Simulation summary

- TiTaNbRh (P4mm, no. 99): DFT (r2SCAN) D(E) averaged from about 0.2 eV below to about 0.2 eV above EF 0.642 states/eV per atom, mean carrier speed at the Fermi energy 4.114 10⁵ m/s
- Sr2IrN2 (I4/mmm, no. 139), (001) facet, slab thickness = 18.6 Å: DFT (PBEsol) D(E) averaged from about 0.2 eV below to about 0.2 eV above EF 0.699 states/eV per atom
- ordered HfZr0.5Ti0.5N (Amm2, no. 38), (010) facet, slab thickness = 15.0 Å: hybrid DFT (HSE06) D(E) averaged from about 0.2 eV below to about 0.2 eV above EF 0.468 states/eV per atom
- Zr3RuO, (110) slab, thickness t ≈ 9 Å (ordered-cell indices), Hf substitution at the outermost Zr sites: TASK D(E) averaged from about 0.2 eV below to about 0.2 eV above EF 0.658 states/eV per atom
- HfNb2Ge, (001) film, about 8 Å thick (on the ordered crystal's own axes), with V for the outermost Nb: DFT (PBEsol) D(E) averaged from about 0.2 eV below to about 0.2 eV above EF 1.049 states/eV per atom
- L12 TiAl3 (Pm-3m), (111) surface, 11.4 Å film: DFT (r2SCAN) D(E) averaged from about 0.2 eV below to about 0.2 eV above EF 0.343 states/eV per atom
- La2Pd2Cu (Immm): hybrid DFT (HSE06) D(E) averaged from about 0.2 eV below to about 0.2 eV above EF 0.594 states/eV per atom
- MgLa2Co2 (C2/m), (010) surface, 11.4 Å film: hybrid DFT (HSE06) D(E) averaged from about 0.2 eV below to about 0.2 eV above EF 0.524 states/eV per atom
- Y2FeNiGe4 (Amm2, no. 38), (010) facet, slab thickness = 10.2 Å: DFT (PBEsol) (remark: doubtful) D(E) averaged from about 0.2 eV below to about 0.2 eV above EF 0.631 states/eV per atom, spin polarization around the Fermi energy -8.58 %, maximum local spin moment 2.169 μB
- ordered Ta0.6Nb0.4W (P2/m, no. 10): DFT (r2SCAN) (remark: doubtful) D(E) averaged from about 0.2 eV below to about 0.2 eV above EF 0.656 states/eV per atom
- Hf2RuAu6 (C2/m, no. 12): HSE12s D(E) averaged from about 0.2 eV below to about 0.2 eV above EF 0.293 states/eV per atom
- CaNbB4, (11-20) slab, ~8 Å thick, outermost Ca replaced by Mg: DFT (r2SCAN) D(E) averaged from about 0.2 eV below to about 0.2 eV above EF 0.381 states/eV per atom
- Sr2PtSn6 (P-3m1), (0001) surface, 12.0 Å film: r²SCAN+SOC (remark: doubtful: the cells may differ in a second way, such as a distortion that only some of them made, so their differences needn't come from the stated change) D(E) averaged from about 0.2 eV below to about 0.2 eV above EF 0.548 states/eV per atom
- AuNiSb (F-43m, no. 216), (110) facet, slab thickness = 10.6 Å: DFT (r2SCAN) (remark: doubtful) D(E) averaged from about 0.2 eV below to about 0.2 eV above EF 0.607 states/eV per atom
- Ag2V3S6Se (P-62m, no. 189), (10-10) facet, slab thickness = 14.1 Å: DFT (r2SCAN) D(E) averaged from about 0.2 eV below to about 0.2 eV above EF 0.270 states/eV per atom
- La3RhSe2, (001) slab, thickness t ≈ 9 Å (ordered-cell indices), S substitution at the outermost Se sites: DFT (PBEsol) D(E) averaged from about 0.2 eV below to about 0.2 eV above EF 0.718 states/eV per atom
- CoNiAs (F-43m, no. 216), (110) facet, slab thickness = 9.5 Å: vdW-DF3-opt1 D(E) averaged from about 0.2 eV below to about 0.2 eV above EF 0.658 states/eV per atom
- L21 TiCo2Sn: DFT (PBEsol) D(E) averaged from about 0.2 eV below to about 0.2 eV above EF 0.395 states/eV per atom, mean carrier speed at the Fermi energy 2.808 10⁵ m/s, maximum local spin moment 1.003 μB [observed: ordered moment = 1.03 μB (for Co, Moment per Co)]
- Co2Cu5 (Immm, no. 71): r²SCAN+rVV10 D(E) averaged from about 0.2 eV below to about 0.2 eV above EF 0.519 states/eV per atom, spin polarization around the Fermi energy -48.77 %, maximum local spin moment 1.943 μB
- SrCu2As2 (P4/nmm, no. 129), (100) facet, slab thickness = 8.5 Å: r²SCAN+SOC D(E) averaged from about 0.2 eV below to about 0.2 eV above EF 0.494 states/eV per atom
- Mo2CoB2, (100) slab, ~11 Å thick, outermost Co replaced by Rh: DFT-LDA D(E) averaged from about 0.2 eV below to about 0.2 eV above EF 0.712 states/eV per atom
- W3Mo4 (C2/m, no. 12), (110) facet, slab thickness = 12.9 Å: DFT (PBEsol) D(E) averaged from about 0.2 eV below to about 0.2 eV above EF 0.689 states/eV per atom
- MnFeS3 (P21/m, no. 11): hybrid DFT (HSE06) D(E) averaged from about 0.2 eV below to about 0.2 eV above EF 0.245 states/eV per atom, spin polarization around the Fermi energy 73.45 %, maximum local spin moment 3.531 μB
- Ti6SnSb2, (10-10) slab, approximately 12 Å thick, indexed in the unit cell of the ordered structure: hybrid DFT (HSE06) D(E) averaged from about 0.2 eV below to about 0.2 eV above EF 0.597 states/eV per atom